rhombohedral GaAlO3 (space group R32, no. 155), neutral Al_Ga center, periodic cell with 40 atoms by HSE06@PBE → computed largest gap near EF 5.557 eV, computed occupied-unoccupied gap 5.557 eV [lab value: GaAlO3 (alloy, R-3c): band gap = 6.45 eV (film, XPS energy-loss onset)]
orthorhombic ordered Hf0.5Ti0.5O2(010) surface (space group P21212, no. 18), t_film = 10.1 Å by PET-OMAD-S+D3(BJ) (machine-learned potential) → γ_surf 1.68 J/m²
tetragonal Ag2AlF5 (space group P4/mmm, no. 123) by RPBE → computed bandgap energy 2.20 eV
rhombohedral ordered Mg0.5Zn0.5O (space group R3m, no. 160), Ni_Zn center, 1 of 7 replaced by DFT (PBE) → cell parameter a 3.259 Å, cell parameter along the c axis 15.97 Å, mean dopant–neighbour distance over the 4 closest atoms 1.998 Å, ΔV/V (per-atom volumes) -0.297 %